{"formula": "MoKCs₂Cl₆", "sg": "#225", "xc": "HSE06 with independent particles", "V_d (HSE06 bands)": 36.0, "HSE06 high-frequency dielectric constant in the independent-particle approximation": 2.83, "HSE06 absorption coefficient at 193 nm [per μm]": 42.99}
{"formula": "BaSr5O6", "sg": "C2/m", "xc": "HSE06 with independent particles", "V_d (HSE06 bands)": 35.9, "HSE06 high-frequency dielectric constant in the independent-particle approximation": 3.31, "HSE06 absorption coefficient at 193 nm [per μm]": 26.41}
{"formula": "layered perovskite strontium orthotitanate", "xc": "HSE06 with independent particles", "V_d (HSE06 bands)": 26.0, "HSE06 high-frequency dielectric constant in the independent-particle approximation": 4.02, "HSE06 absorption coefficient at 193 nm [per μm]": 45.16, "observed": "electronic permittivity 4.5 (powder, infrared reflectivity fit)"}
{"formula": "TiSn7O16", "sg": "Immm", "xc": "HSE06 with independent particles", "V_d (HSE06 bands)": 31.5, "HSE06 high-frequency dielectric constant in the independent-particle approximation": 3.82, "HSE06 absorption coefficient at 193 nm [per μm]": 32.39}